Crystal & Symmetry & Case & Method & Remark & Result & lab value \\
\hline
TiMoN2 & P-6m2 & (11-20) surface, 8.6 Å film & PET-OMAD-S (machine-learned potential) & - & surface energy 2.28 J/m2 & - \\
WMoS4 & - & sheet, under +2% of biaxial strain in its plane & PBE & - & electron affinity 4.45 eV & - \\
tantalum(IV) sulfide & No. 166 & two-dimensional crystal, 1L nanosheet & vdW-DF2 & - & formation energy -1.12 eV/atom & - \\
GaIn$_{3}$Se$_{3}$S & No. 8 & two-dimensional crystal, 1L nanosheet & r2SCAN+D3(BJ) & doubtful & ionization energy 6.23 eV & - \\
SnRh$_{2}$ & No. 62 & (010)-oriented surface, 8.4 Å thick layer & revPBE & - & work function 4.23 eV & - \\
4H-Ag & P63/mmc & (0001) surface, 16.9 Å film & EAM (force field) & - & surface energy 0.62 J/m2 & Ag (Fm-3m): mean surface energy 1.086 J/m² \\
PtPdSi2 & Pmc21 & (010) surface, 12.2 Å film & PBEsol & doubtful: it includes the strain energy of another functional's geometry & surface energy 2.35 J/m2 & - \\
iron & No. 139 & Mn at a substitutional site, 1 of 32 replaced & PBE & - & substitution energy -0.16 eV & - \\
In$_{3}$Se$_{2}$S & No. 8 & two-dimensional crystal, 2 monolayers & r2SCAN+D3(BJ) & - & mean distance to the nearest neighbour 2.594 Å; height between the outermost atoms 13.77 Å; mean spacing of the layers 8.372 Å & - \\
GaInSe$_{2}$ & No. 164 & two-dimensional crystal, 1L nanosheet & PBEsol+D3(BJ) & doubtful & electron affinity 4.53 eV & - \\
ScYN$_{2}$ & No. 123 & (110)-oriented surface, 4.7 Å thick layer & LDA & - & ionization energy 3.20 eV & - \\
gallium(III) nitride & - & (10$\bar{1}$0)-oriented surface, 13.8 Å thick layer & PBE & - & electron affinity 3.96 eV & electron affinity 4.06 eV ((10-10) face, scanning tunnelling spectroscopy in vacuum) \\